Calculations on tetragonal VNbCo$_6$ (P4/mmm) with PBE yield a density of electronic states g(E) within roughly 0.2 eV on either side of the Fermi level of 0.855 states/eV per atom.
With PBE+SOC, we obtain for trigonal Ru$_3$SiGe$_4$ (P3m1) (-0.75% (0001) biaxial strain) a density of electronic states g(E) within roughly 0.2 eV on either side of the Fermi level of 0.728 states/eV per atom.
With vdW-DF-C09, we obtain for rhombohedral InGaAsSb (R3m) (in the unit cell of InAlAsSb) a density of electronic states g(E) within roughly 0.2 eV on either side of the Fermi level of 0.104 states/eV per atom.
Calculations on rhombohedral AgAuCd$_2$Bi$_2$ (R3m) (-1% (0001) biaxial strain) with WC yield a density of electronic states g(E) within roughly 0.2 eV on either side of the Fermi level of 0.359 states/eV per atom.
With r2SCAN, we obtain for tetragonal TaGe$_2$ (I4/mmm) a density of electronic states g(E) within roughly 0.2 eV on either side of the Fermi level of 0.259 states/eV per atom and a mean Fermi velocity ⟨v$_F$⟩ of 8.459 10⁵ m/s.
With PBE, we obtain for tetragonal Cu$_6$PtGa (P4/mmm) (-1% (110) biaxial strain) a density of electronic states g(E) within roughly 0.2 eV on either side of the Fermi level of 0.355 states/eV per atom, an E(ε) − E(0) of 1.892 meV/atom and a direction-averaged in-plane stress σ$_{ip}$ (positive for tension) of -2.196 GPa.
With LAK, we obtain for trigonal GaGe$_2$SbTe$_5$ (P3m1) a density of electronic states g(E) within roughly 0.2 eV on either side of the Fermi level of 0.232 states/eV per atom.
Calculations on orthorhombic NiGe (-0.75% (001) biaxial strain) with AM05 yield a density of electronic states g(E) within roughly 0.2 eV on either side of the Fermi level of 0.306 states/eV per atom.
Calculations on tetragonal AuSbS$_2$ (P4mm) with PBE+D3(BJ) (remark: doubtful) yield a density of electronic states g(E) within roughly 0.2 eV on either side of the Fermi level of 0.254 states/eV per atom.
With r2SCAN, we obtain for Ni3Fe (R-3m) (at 12 GPa) a density of electronic states g(E) within roughly 0.2 eV on either side of the Fermi level of 0.877 states/eV per atom, a mean Fermi velocity ⟨v$_F$⟩ of 3.591 10⁵ m/s, a spin polarization around the Fermi energy of -69.12 % and a largest local magnetic moment (spin contribution) of 2.713 μB. In the lab, Ni3Fe (Pm-3m) at ambient pressure shows an ordered moment of 3 μB (for Fe, ordered alloy, approximate value, neutron scattering).
With PBE, we obtain for AuCu2AsSe3S (Cm) (+3% uniaxial strain along [001], other dimensions held) a density of electronic states g(E) within roughly 0.2 eV on either side of the Fermi level of 0.603 states/eV per atom, an E(ε) − E(0) of 4.097 meV/atom and a uniaxial stress (+ tensile, − compressive) of 1.966 GPa.
Calculations on body-centered cubic Sn with TPSS yield a density of electronic states g(E) within roughly 0.2 eV on either side of the Fermi level of 0.582 states/eV per atom, a mean Fermi velocity ⟨v$_F$⟩ of 14.82 10⁵ m/s and an energy relative to the P63/mmc phase of -67.90 meV/atom.
Calculations on Fe2CoPd (P4/mmm) (-1.5% biaxial strain in the (001) plane) with PBE yield a density of electronic states g(E) within roughly 0.2 eV on either side of the Fermi level of 0.821 states/eV per atom, a mean Fermi velocity ⟨v$_F$⟩ of 3.183 10⁵ m/s, a spin polarization around the Fermi energy of -62.46 % and a largest local magnetic moment (spin contribution) of 2.800 μB.
Calculations on orthorhombic Fe$_2$PtCo (Pmmm) (in the unit cell of Fe$_2$PtPd) with PBEsol yield a density of electronic states g(E) within roughly 0.2 eV on either side of the Fermi level of 1.076 states/eV per atom, a mean Fermi velocity ⟨v$_F$⟩ of 2.948 10⁵ m/s, a spin polarization around the Fermi energy of -69.36 % and a largest local magnetic moment (spin contribution) of 2.854 μB.
Calculations on trigonal TiSnS$_3$Se (P3m1) with PW91 yield a density of electronic states g(E) within roughly 0.2 eV on either side of the Fermi level of 0.348 states/eV per atom.
With LDA, we obtain for orthorhombic Ni$_3$Cu$_3$Sn$_2$ (Pmm2) (+1.2% (001) biaxial strain) a density of electronic states g(E) within roughly 0.2 eV on either side of the Fermi level of 0.482 states/eV per atom, an E(ε) − E(0) of 2.298 meV/atom and a direction-averaged in-plane stress σ$_{ip}$ (positive for tension) of 2.476 GPa.
With PBEsol, we obtain for tetragonal La$_3$Hg (I4/mmm) a density of electronic states g(E) within roughly 0.2 eV on either side of the Fermi level of 1.259 states/eV per atom and a mean Fermi velocity ⟨v$_F$⟩ of 3.771 10⁵ m/s.
Calculations on Pt (under 3 GPa pressure) with revTPSS yield a density of electronic states g(E) within roughly 0.2 eV on either side of the Fermi level of 1.725 states/eV per atom, a mean Fermi velocity ⟨v$_F$⟩ of 4.429 10⁵ m/s, a Drude ħω_p (rms average over x, y and z) of 8.964 eV and a (ρλ)_avg over directions of 3.493 10⁻¹⁶ Ω m². In the lab, Pt (Fm-3m) at ambient pressure shows a plasma energy of 5.1 eV.
Calculations on monoclinic TiPt$_2$CoSi$_4$ (Pm) with r2SCAN yield a density of electronic states g(E) within roughly 0.2 eV on either side of the Fermi level of 0.297 states/eV per atom.
With PBE, we obtain for Co2Ni2GeSi (P-6m2) (on the lattice of Ir2Ni2GeSi) a density of electronic states g(E) within roughly 0.2 eV on either side of the Fermi level of 0.866 states/eV per atom, a spin polarization around the Fermi energy of -26.37 % and a largest local magnetic moment (spin contribution) of 0.935 μB.
With PBE, we obtain for orthorhombic ScNbSn$_4$ (F222) (+3% (010) biaxial strain) a density of electronic states g(E) within roughly 0.2 eV on either side of the Fermi level of 0.527 states/eV per atom, an E(ε) − E(0) of 26.20 meV/atom and a direction-averaged in-plane stress σ$_{ip}$ (positive for tension) of 5.894 GPa.
Calculations on cubic Ba$_2$ZrRuO$_6$ (Fm-3m) with WC yield a density of electronic states g(E) within roughly 0.2 eV on either side of the Fermi level of 0.253 states/eV per atom, a spin polarization around the Fermi energy of -91.86 % and a largest local magnetic moment (spin contribution) of 1.216 μB.
With PBE, we obtain for trigonal Ti$_3$CN$_2$ (P-3m1) (remark: doubtful: the k-mesh, or the interpolation on it, may be too coarse) a density of electronic states g(E) within roughly 0.2 eV on either side of the Fermi level of 0.393 states/eV per atom.
With WC, we obtain for Na (Im-3m) (at 2 GPa) a density of electronic states g(E) within roughly 0.2 eV on either side of the Fermi level of 0.420 states/eV per atom, a mean Fermi velocity ⟨v$_F$⟩ of 11.06 10⁵ m/s, a Drude ħω_p (rms average over x, y and z) of 6.483 eV and a (ρλ)_avg over directions of 12.53 10⁻¹⁶ Ω m². In the lab, Na (Im-3m) at ambient pressure shows a plasma energy of 5.7 eV (Drude fit to optical data).